According to revPBE+D3(BJ), Rb2PbSnBr6 (P4/mmm) has a hole eff. mass (directional harmonic avg.) of 0.093 mₑ.
At the PET-OMat-S (machine-learned potential) level, Sn3C2Ge (P3m1) shows a C44 of 35.09 GPa, a Poisson's ratio (Voigt–Reuss–Hill average) of 0.299, a H_V (empirical estimate) of 5.192 GPa, a polycrystalline longitudinal elastic wave velocity v_l of 4.410 km/s, a speed of sound (shear waves, polycrystal) of 2.360 km/s and a θ_D^el of 287.7 K.
According to PET-OMAD-S (machine-learned potential), MoCo (P4/mmm) (remark: without LO-TO splitting) has a highest phonon wavenumber at q = 0 (without LO–TO splitting) of 240 cm⁻¹.
At the PET-MAD-S 1.6 (machine-learned potential) level, WMoAgAl5 (P4/mmm) shows an isotropic shear modulus μ (Hill approximation) of 92.30 GPa, a modulus of elasticity (Hill average) of 228.0 GPa, a C11 of 229.6 GPa, a C12 of 141.7 GPa, a C13 of 75.70 GPa and a C33 of 249.0 GPa.
According to rSCAN, PbGe7 (P3m1) (remark: doubtful: it includes the strain energy of another functional's geometry) has a ΔH_f of 0.13 eV/atom.
According to rev-vdW-DF2, Pb2OTe (P-4m2) has a density of 8.786 g/cm^3, a mean NN distance of 2.932 Å, a unit-cell parameter a of 5.052 Å, a c of 4.131 Å and an avg. NN distance at the Te site (4 neighbors) of 2.932 Å.
At the PBE+D3(BJ) level, MoWS4 (C2/m) (+0.5% biaxial strain in the (100) plane) shows a hole eff. mass (directional harmonic avg.) of 0.665 mₑ, a strain energy E_s of 0.683 meV per atom and an average in-plane stress (σ_xx + σ_yy)/2 (tensile > 0) of 1.435 GPa.
At the PBE+D3(BJ) level, InGa3S4 (P3m1) shows a V/N of 22.8 Å³ per atom.
At the DFT-PBEsol level, Mn2Zn2N (Cmmm) (on the lattice of Mn2Co2N) shows a magnetic moment per atom of 0.73 Bohr magnetons per atom.
According to MACE-MPA-0 (machine-learned potential), Zr3Ta5C8 (R-3m) has an isotropic shear modulus μ (Hill approximation) of 216.1 GPa, a modulus of elasticity (Hill average) of 536.0 GPa, a C11 of 615.3 GPa, a C12 of 188.8 GPa, a C13 of 218.8 GPa and a C33 of 610.3 GPa.
At the DFT-r2SCAN level, Cd3Y2In3 (P-6m2) shows a calculated E_gap of 0.00 eV.
According to DFT-PBE, MnCO3 (R-3c) (on the lattice of ZnCO3) has a magnetic moment per atom of 1.00 Bohr magnetons per atom.
At the DFT-PBEsol level, TaAl (P-6m2) shows a lowest zone-center optical phonon frequency (negative if imaginary) of 173.6 cm⁻¹.
At the DFT-r2SCAN level, Al3PAs2 (P3m1) shows a speed of sound (shear waves, polycrystal) of 3.789 km/s and a θ_D^el of 446.7 K.
At the DFT-PBEsol level, C14 Laves phase TiFe2 (P63/mmc) (uniaxial strain ∥ [11-20]: +3%, transverse dimensions constant) (remark: doubtful) shows a strain energy E_s of 10.19 meV per atom.
At the r2SCAN+rVV10 level, hP12-tungsten diboride shows a bulk elastic modulus of 341 GPa. Experiment gives it a bulk modulus of 349 GPa (powder, ultrasonic).
At the DFT-r2SCAN level, a nanosheet of FeTaSe4 shows a density of states within about 0.2 eV of the Fermi energy of 0.243 states/eV per atom.
At the HSE06@PBE level, Na2AgI3 (P-3m1) shows a calculated E_gap of 3.54 eV.
At the optB88-vdW level, SrPbNb2O6 (P4/mmm) (biaxial ε_∥ = +3%, (001) plane) shows a V/N of 14.1 Å³ per atom.
At the DFT (LDA) level, NaBaTiBiO6 (F-43m) shows a calculated E_g^dir of 0.550 eV.
According to r2SCAN+D3(BJ), TaMoSn2S8 (Pmm2) has a maximum first-shell bond length around tantalum of 2.474 Å.
According to DFT-PBEsol, a nanosheet of ScSb3Se4Te2 (remark: doubtful) has an electron affinity χ of 4.41 eV.
According to DFT-HSE06, a nanosheet of ZnSn3O4 has a calculated E_g^dir of 3.567 eV.
According to Stillinger-Weber (force field), HgZn3Se2Te2 (Pmm2) (+0.5% uniaxial strain along [100]) (remark: without LO-TO splitting) has a highest phonon wavenumber at q = 0 (without LO–TO splitting) of 307 cm⁻¹.